Computed values

Task: estimate the HSE06@PBE result for a (11$\bar{2}$0) slab of 2H-gallium monophosphide (5.8 Å slab).
Answer: theoretical band gap 1.8 eV
Experimentally, GaP (P63mc) has a band gap of 2.19 eV (nanostructure, film, 10 K, photoluminescence excitation).

Task: estimate the HSE06@PBE result for a sheet of MoSSe in Pm (1 layer).
Answer: theoretical band gap 2.2 eV
When MoSSe (P3m1) is measured, the band gap is 1.96 eV (film, 1 layer, 13 K, scanning tunnelling spectroscopy).

Q: What does DFT (PBEsol) give for a (100) slab of B19 WIr in Pmma, No. 51 (6.7 Å slab)?
A: The theoretical band gap is 0.0 eV.

Q: What does HSE06@PBE give for a (100) slab of ordered Hf$_{0.5}$Zr$_{0.5}$O$_2$ in Pmmn, No. 59 (5.4 Å slab)?
A: The theoretical band gap is 4.4 eV.

Q: What does PBE+rVV10L give for MnP-type IrSi in Pnma?
A: The theoretical band gap is 0.0 eV.

Q: What does DFT (PBEsol) give for a (010) slab of ordered AlAs$_{0.75}$Sb$_{0.25}$ in Cm, No. 8 (6.2 Å slab) (remark: doubtful: the gap is so narrow that the bands may be crossed or inverted)?
A: The theoretical band gap is 0.1 eV.

Task: estimate the DFT (PBEsol) result for a (110) slab of calcium bromide chloride (CaBrCl) in P2/m, No. 10 (7.1 Å slab).
Answer: theoretical band gap 4.6 eV

Q: What does PBE0@PBE give for a (100)-oriented film of zirconium(IV) oxide (ZrO$_2$) (≈8 Å thick, O → Se substitution at the outermost O sites)?
A: The theoretical band gap is 3.8 eV.

Q: What does HSE06 hybrid DFT give for Ag$_2$GeS$_3$ in Cmc2$_1$, No. 36?
A: The theoretical band gap is 1.6 eV.
Measurements on it find a band gap of 1.98 eV (optical absorption edge).

Task: estimate the GW (G0W0 from PBE) result for AlInGa2O6 in R3, rhombohedral.
Answer: theoretical band gap 4.4 eV

Task: estimate the DFT-LDA result for a (100) slab of gold (Au) in I4/mmm, No. 139 (5.1 Å slab).
Answer: theoretical band gap 0.0 eV
In experiments on bulk Au (Fm-3m), the band gap is 0 eV (a metal, no gap).

Q: What does DFT (PBEsol) give for Y2InN3 in P4/mmm?
A: The theoretical band gap is 0.2 eV.

Q: What does HSE06@PBE give for a (11$\bar{2}$0) slab of In$_2$AlAs$_3$ in P3m1, No. 156 (4.2 Å slab)?
A: The theoretical band gap is 2.3 eV.

Task: estimate the DFT-LDA result for ordered Si$_{0.5}$Sn$_{0.5}$ in P$\bar{6}$m2, No. 187.
Answer: theoretical band gap 0.3 eV

Task: estimate the HSE06@PBE result for the (110) surface of BNbO4 in I41/amd (6.7 Å film).
Answer: theoretical band gap 4.7 eV

Task: estimate the r2SCAN meta-GGA result for a nanosheet of SnPtSe$_2$S$_2$.
Answer: theoretical band gap 1.0 eV

Q: What does DFT (PBEsol) give for Ru4CoNiAl6 in Cmmm?
A: The theoretical band gap is 0.0 eV.

Task: estimate the HSE06@PBE result for a (001) slab of ordered GaP$_{0.5}$As$_{0.5}$ in C2/m, No. 12 (6.7 Å slab).
Answer: theoretical band gap 1.2 eV
In the lab, bulk GaP0.5As0.5 (alloy, F-43m) shows a band gap of 2.0 eV (300 K).

Q: What does DFT (PBEsol) give for a (110)-oriented film of cadmium(II) telluride (CdTe) (≈12 Å thick, Te → S substitution at the outermost Te sites)?
A: The theoretical band gap is 0.7 eV.

Q: What does r2SCAN meta-GGA give for ordered Sc$_{0.75}$Al$_{0.25}$N in Pmmm, No. 47?
A: The theoretical band gap is 0.6 eV.

Task: estimate the HSE06@PBE result for a (010) slab of Li$_2$GaAlO$_4$ in C2/m, No. 12 (4.3 Å slab).
Answer: theoretical band gap 3.7 eV

Task: estimate the DFT (PBE) result for the (110) surface of PtInAl in F-43m (6.6 Å film).
Answer: theoretical band gap 0.0 eV

Task: estimate the PBE+D3(BJ) result for a freestanding sheet of WMo2ReS8 in Pm (2 monolayers).
Answer: theoretical band gap 0.0 eV

Task: estimate the DFT (PBEsol) result for a (11$\bar{2}$0) slab of YScAlN$_3$ in P3m1, No. 156 (6.3 Å slab).
Answer: theoretical band gap 1.3 eV

Task: estimate the HSE06@PBE result for yttrium orthoniobate (YNbO$_4$) in P2$_1$, No. 4.
Answer: theoretical band gap 4.6 eV
In the lab, YNbO4 (monoclinic fergusonite, C2/c) shows a band gap of 4.55 eV (powder, UV-vis diffuse reflectance).

Q: What does r2SCAN meta-GGA give for Ba3NP in Pm-3m?
A: The theoretical band gap is 0.2 eV.

Task: estimate the PW91+SOC result for a (110) slab of CsCl-type HfRu (9.1 Å slab).
Answer: theoretical band gap 0.0 eV

Q: What does DFT (PBE) give for the (11-20) surface of TiS in P-6m2 (8.0 Å film)?
A: The theoretical band gap is 0.0 eV.

Task: estimate the DFT (PBEsol) result for the (100) surface of Cu2CdTiS4 in I-42m (5.4 Å film).
Answer: theoretical band gap 1.3 eV

Q: What does HSE06@PBE give for hexagonal zinc telluride in P6$_3$mc, No. 186?
A: The theoretical band gap is 2.3 eV.
Experiment gives ZnTe (P63mc) a band gap of 2.3 eV (nanostructure, micro-photoluminescence of single nanowires at room temperature).

Q: What does DFT (PBEsol) give for Si$_5$C$_3$Ge$_2$ in C2, No. 5?
A: The theoretical band gap is 0.4 eV.

Q: What does optB88-vdW give for a nanosheet of ScGe$_2$SbS$_5$ in P3m1, No. 156 (1L) (remark: doubtful)?
A: The theoretical band gap is 0.9 eV.